Simulation summary

* sodium lutetium oxide (NaLuO₂) [I4₁/amd], (001) facet, t_film = 5.0 Å: PBE0@PBE ionization potential (IP) 6.32 eV
* NbTe4 [P4/mcc]: GGA-PBE mean atomic volume 31.2 Å^3/atom [experimental value: volume 28.88 Å³/atom (diffraction)]
* FeCoPtNi [P4mm], (110) surface, 7.3 Å film: DFT-LDA (remark: doubtful) magnetic moment per atom 1.37 μ_B/atom
* scandium gold tin germanide (Sc₂Au₂SnGe) [P-4m2], manganese substitutional on scandium (MnSc) (site 2 of 2), 1 of 8 replaced: GGA-PBEsol ΔE_sub 2.95 eV